We ran HSE06 hybrid DFT on ilmenite NiO3Ti (#148) (geometry optimized at the r²SCAN-D4 level) (remark: on the structure from r²SCAN+D4, of the electrons alone, at long wavelengths) and found that its refractive index (RI) is 2.27 and its Δn is 0.153.

When B2Mg3O6 (#58) is calculated with revPBE+D3 (remark: of the electrons alone, at long wavelengths), the refractive index (RI) is 1.70 and the Δn is 0.0232. Measurements on it find a refractive index of 1.6527 (at 589 nm, least principal value, 298 K).

When B2Bi2O7Zn (#32) (at the r2SCAN geometry) is calculated with r2SCAN with independent particles and HSE06's gap, at 589 nm, the refractive index (RI) is 2.09 and the Δn is 0.0429.

When aragonite CaCO3 (Pnma) (on the r2SCAN structure) is calculated with r2SCAN with independent particles and HSE06's gap, at long wavelengths, the refractive index (RI) is 1.67 and the Δn is 0.175. Experimentally, CaCO3 (Pnma) has a refractive index of 1.63 (aragonite, at 589 nm, average over directions) and a size of the birefringence of 0.156 (aragonite, at 589 nm).

We ran DFT (PBE) on orthorhombic Br3CsPb (#62) (remark: of the electrons alone, at long wavelengths) and found that its refractive index (RI) is 2.06 and its Δn is 0.0240.

We ran DFT (PBEsol) on B4Li2O7 (#110) (remark: of the electrons alone, at long wavelengths) and found that its refractive index (RI) is 1.62 and its Δn is 0.0587. Experiment gives it a refractive index of 1.5968 (at 1100 nm, in the basal plane, 293 K) and a size of the birefringence of 0.055 (at 1014 nm).

When orthorhombic MnO3Tb is calculated with HSEsol (remark: of the electrons alone, at long wavelengths), the refractive index (RI) is 2.21 and the Δn is 0.0766.

We ran PBE0 on Ba2GdNbO6 (I4/m) (remark: of the electrons alone, at long wavelengths) and found that its refractive index (RI) is 2.06 and its Δn is 0.0167.

We ran BLYP on BaY2CuO5 (Pnma) (remark: of the electrons alone, at long wavelengths) and found that its refractive index (RI) is 2.46 and its Δn is 0.483.

We ran DFT (PBE) on double perovskite Ba2O6WZn (remark: of the electrons alone, at long wavelengths) and found that its refractive index (RI) is 2.22 and its Δn is 0.000.

When rock-salt ClLi is calculated with revPBE (remark: of the electrons alone, at long wavelengths), the refractive index (RI) is 1.68 and the Δn is 0.000. In the lab, ClLi (Fm-3m) shows a refractive index of 1.662 (NaCl type, at 589 nm, 291 K).

When gamma-CuI (geometry optimized at the r²SCAN+rVV10 level) is calculated with DFT (PBEsol) (remark: on the structure from r²SCAN+rVV10, of the electrons alone, at long wavelengths), the refractive index (RI) is 2.58 and the Δn is 0.000. In experiments on it, the refractive index is 2.346 (marshite, at 589 nm, natural crystal).

When diopside (CaMgSi2O6) (C2/c) is calculated with HSE06+D3 (remark: of the electrons alone, at long wavelengths), the refractive index (RI) is 1.67 and the Δn is 0.0337. Experimentally, CaMgSi2O6 (C2/c) has a refractive index of 1.695 (powder, white light) and a size of the birefringence of 0.029 (diopside, at 589 nm).

When chalcopyrite CdP2Sn (#122) (geometry optimized at the r²SCAN+rVV10 level) is calculated with r2SCAN+rVV10 with independent particles and HSE06's gap (remark: at long wavelengths), the refractive index (RI) is 3.16 and the Δn is 0.0171. In the lab, it shows a refractive index of 3.1 (chalcopyrite, at 1600 nm).

When paraelectric SbSI (Pnma) is calculated with r2SCAN meta-GGA (remark: of the electrons alone, at long wavelengths), the refractive index (RI) is 2.86 and the Δn is 1.01. Experimentally, SbSI (phase not stated) has a refractive index of 3.8 (single crystal, greatest principal value, typical value).

When γ-BrCu (#216) is calculated with RPBE (remark: of the electrons alone, at long wavelengths), the refractive index (RI) is 2.40 and the Δn is 0.000. In the lab, it shows a refractive index of 2.09 (at 656 nm).

When chalcopyrite CuGaS2 (at the r2SCAN geometry) is calculated with HSE06 hybrid DFT (remark: on the structure from r²SCAN, of the electrons alone, at long wavelengths), the refractive index (RI) is 2.54 and the Δn is 0.000907. In the lab, it shows a refractive index of 2.67 (chalcopyrite) and a size of the birefringence of 0.0057 (ne < no).

We ran r2SCAN with independent particles and HSE06's gap, at long wavelengths on fluorite-type F2Pb (at the r2SCAN geometry) and found that its refractive index (RI) is 1.80 and its Δn is 0.000. As measured, it has a refractive index of 1.7649 (cubic, single crystal, at 600 nm).

We ran DFT (PBE) on rock-salt BrK (remark: of the electrons alone, at long wavelengths) and found that its refractive index (RI) is 1.58 and its Δn is 0.000. Experiment gives BrK (Fm-3m) a refractive index of 1.56 (at 632 nm).

We ran B3LYP on h-InO3Y (remark: of the electrons alone, at long wavelengths) and found that its refractive index (RI) is 1.95 and its Δn is 0.0383.

When cubic GeO3Sr is calculated with DFT (PBEsol) (remark: of the electrons alone, at long wavelengths), the refractive index (RI) is 2.23 and the Δn is 0.000.

When rutile O2Sn (#136) (at the r2SCAN geometry) is calculated with r2SCAN with spin-orbit coupling, by independent particles and with the shift to HSE06's gap, at long wavelengths, the refractive index (RI) is 1.94 and the Δn is 0.0788. In experiments on it, the refractive index is 1.997 (tetragonal, 293 K) and the size of the birefringence is 0.098 (cassiterite, at 589 nm).

When rock-salt IRb is calculated with revPBE+D3 (remark: of the electrons alone, at long wavelengths), the refractive index (RI) is 1.65 and the Δn is 0.000. As measured, IRb (Fm-3m) has a refractive index of 1.647 (single crystal, at 589 nm, 298 K).

When wurtzite ZnO (P63mc) (on the r2SCAN structure) is calculated with r2SCAN with independent particles and G0W0's gap, at long wavelengths, the refractive index (RI) is 1.91 and the Δn is 0.00963. Experiment gives ZnO (P63mc) a refractive index of 2.02 and a size of the birefringence of 0.016 (zincite, at 589 nm, uniaxial positive).

When BaGd2CuO5 (Pnma) is calculated with HSEsol (remark: of the electrons alone, at long wavelengths), the refractive index (RI) is 2.10 and the Δn is 0.0633.

When Ba2TiGe2O8 (Cmm2) (on the r2SCAN+D4 structure) is calculated with r2SCAN meta-GGA (remark: of the electrons alone, at long wavelengths), the refractive index (RI) is 1.81 and the Δn is 0.0341.

When BaSm2CuO5 (Pnma) (on the r2SCAN+D4 structure) is calculated with HSE06 hybrid DFT (remark: on the structure from r²SCAN+D4, of the electrons alone, at long wavelengths), the refractive index (RI) is 2.08 and the Δn is 0.0647.

When NaCl-type BaO is calculated with DFT (PBE) (remark: of the electrons alone, at long wavelengths), the refractive index (RI) is 2.04 and the Δn is 0.000. Measurements on it find a refractive index of 1.98 (at 589 nm, made by fusion).

We ran BLYP on N2O6Sr (#205) (remark: of the electrons alone, at long wavelengths) and found that its refractive index (RI) is 1.56 and its Δn is 0.000. In experiments on it, the refractive index is 1.588 (single crystal, at 589 nm, 298 K).

We ran DFT-LDA on CaSnSiO5 (C2/c) (remark: of the electrons alone, at long wavelengths) and found that its refractive index (RI) is 1.87 and its Δn is 0.0517. Measurements on it find a refractive index of 1.784 (malayaite, at 589 nm, single value given for biaxial mineral).

We ran revPBE+D3 on gamma-AgI (remark: of the electrons alone, at long wavelengths) and found that its refractive index (RI) is 2.27 and its Δn is 0.000. In the lab, it shows a refractive index of 2.2 (miersite, at 589 nm). In the lab, AgI (iodyrite, P63mc) shows a size of the birefringence of 0.01 (single crystal, at 589 nm).

We ran HSEsol on Pb5(PO4)3Cl (P63/m) (remark: of the electrons alone, at long wavelengths) and found that its refractive index (RI) is 2.00 and its Δn is 0.00135. Experimentally, it has a refractive index of 2.06 (pyromorphite, at 589 nm, single value) and a size of the birefringence of 0.008 (pyromorphite, single crystal, at 589 nm).